Be3GeTe5 in P1, (010) surface
functional: r2SCAN+rVV10
surface energy per unit area: 0.5 J m⁻²

TeS in No. 152
functional: r2SCAN+rVV10
E_form: 0.0 eV/atom

AgWO3 in Pm-3m
functional: r2SCAN
cell volume per atom: 12 Å³ per atom

Al19ScAs20 in No. 81
functional: r2SCAN
E_form: -0.6 eV/atom

Hg2Hf7H in No. 139
functional: r2SCAN
density ρ: 13.79 g/cc
formation energy with respect to competing phases: 130 meV/atom
crystal binding energy relative to isolated atoms: 4.84 eV/atom
DOS at the Fermi level: 0.90 per eV per atom

Gd2S3 in Pnma
functional: HSE06
largest atom-resolved magnetic moment: 7.00 μB
energy of the lowest non-ferromagnetic order relative to the ferromagnetic state: -1 meV per magnetic atom

(10-14)-oriented MgB2N2 surface in No. 166
functional: r2SCAN+rVV10
VBM depth below vacuum: 2.4 eV

NaY2Al7C7 in R3m
functional: r2SCAN
computed E_g^dir: 1.27 eV

Bi5La3O8I4Cl4 in No. 25
functional: DD-RSH-CAM with spin-orbit coupling
computed lowest direct band-to-band transition energy minus band gap in DD-RSH-CAM: 0.15 eV

tetragonal WNiSr2O6
functional: r2SCAN
modulus of elasticity in shear: 60 GPa
elastic modulus (E): 160 GPa

B2 RuV in No. 221, nonmagnetic calculation
functional: r2SCAN
cell volume per atom: 13 Å³ per atom
experiment: RuV (Pm-3m): volume 13.37 Å³/atom (diffraction)

(01-12)-oriented Be3CoTi4 surface in No. 166
functional: r2SCAN
surface energy per unit area: 2.4 J m⁻²